Computed values

crystal & space group & case & theory & result & measured \\
\hline
rhombohedral Pt$_{3}$Ag$_{5}$ & R$\bar{3}$m & Cd substituting for Ag (site 1 of 3), on 1 of 20 sublattice sites & r²SCAN & lattice parameter a 5.660 Å; unit cell dimension c 14.14 Å; average bond length at the dopant site (12 nearest neighbors) 2.855 Å; volumetric strain based on volume per atom 0.314 % & - \\
tetragonal NbCrN & P4/nmm & - & r²SCAN & lattice parameter a 3.007 Å; unit cell dimension c 7.365 Å; mass density 7.922 g/cm^3; nearest-neighbor distance averaged over all atoms 2.076 Å; minimum atomic pair distance r$_{min}$ 2.040 Å & a = 3.037, c = 7.391 Å (Z-phase) \\
stannite Cu$_{2}$CdSnS$_{4}$ & I$\bar{4}$2m & Si substituting for Sn, on 1 of 4 sublattice sites & r²SCAN & lattice parameter a 5.553 Å; unit cell dimension c 10.72 Å; average bond length at the dopant site (4 nearest neighbors) 2.162 Å; volumetric strain based on volume per atom -2.605 % & - \\
La2IrRh3Ga4 & C222 & Sr substituting for La, 1 in 6 & r²SCAN & lattice parameter a 6.101 Å; lattice constant b 6.106 Å; unit cell dimension c 10.13 Å; average bond length at the dopant site (18 nearest neighbors) 3.386 Å; volumetric strain based on volume per atom 0.332 % & - \\
V4GaC2 & Cmcm & In substituting for Ga, 1 in 6 & r²SCAN & lattice parameter a 3.048 Å; lattice constant b 9.984 Å; unit cell dimension c 10.44 Å; average bond length at the dopant site (6 nearest neighbors) 2.619 Å; volumetric strain based on volume per atom 1.434 % & - \\
tetragonal LaCoC$_{2}$ & P4$_{1}$ & Al substituting for Co, 25% Al substitution & r²SCAN & lattice parameter a 3.888 Å; unit cell dimension c 14.68 Å; average bond length at the dopant site (4 nearest neighbors) 2.110 Å; volumetric strain based on volume per atom 2.734 % & - \\
Bi3SbSe3Te3 & Cm & Pb substituting for Bi (site 2 of 3), 1 in 9 & r2SCAN+D3(BJ) & lattice parameter a 7.314 Å; lattice constant b 4.219 Å; unit cell dimension c 20.41 Å; average bond length at the dopant site (6 nearest neighbors) 3.153 Å; volumetric strain based on volume per atom -0.047 % & - \\
tetragonal MoPd$_{6}$In & P4/mmm & Pb substituting for In, on 1 of 4 sublattice sites & r²SCAN & lattice parameter a 3.954 Å; unit cell dimension c 7.958 Å; average bond length at the dopant site (12 nearest neighbors) 2.869 Å; volumetric strain based on volume per atom 0.780 % & - \\
orthorhombic Cs$_{5}$HBr$_{4}$ & Fmmm & Se substituting for Br (site 2 of 2), on 1 of 12 sublattice sites & r²SCAN & lattice parameter a 7.303 Å; lattice constant b 7.224 Å; unit cell dimension c 35.87 Å; volumetric strain based on volume per atom 0.880 % & - \\
RbKCd2As2 & P-3m1 & - & r²SCAN & lattice parameter a 4.548 Å; unit cell dimension c 10.39 Å & - \\
orthorhombic Ag$_{2}$SnTe$_{3}$ & Fdd2 & I substituting for Te (site 1 of 3), on 1 of 12 sublattice sites & r²SCAN & lattice parameter a 9.220 Å; lattice constant b 27.50 Å; unit cell dimension c 12.94 Å; average bond length at the dopant site (4 nearest neighbors) 3.162 Å; volumetric strain based on volume per atom 1.669 % & - \\
monoclinic WO$_{3}$ & P2$_{1}$/c & - & GGA-PBEsol & lattice parameter a 7.633 Å; lattice constant b 7.511 Å; unit cell dimension c 10.78 Å; conventional unit cell angle β 134.8 deg & a = 7.297, b = 7.528, c = 7.68 Å (monoclinic, powder, P21/n setting, XRD Rietveld refinement, on the paper's own axes) \\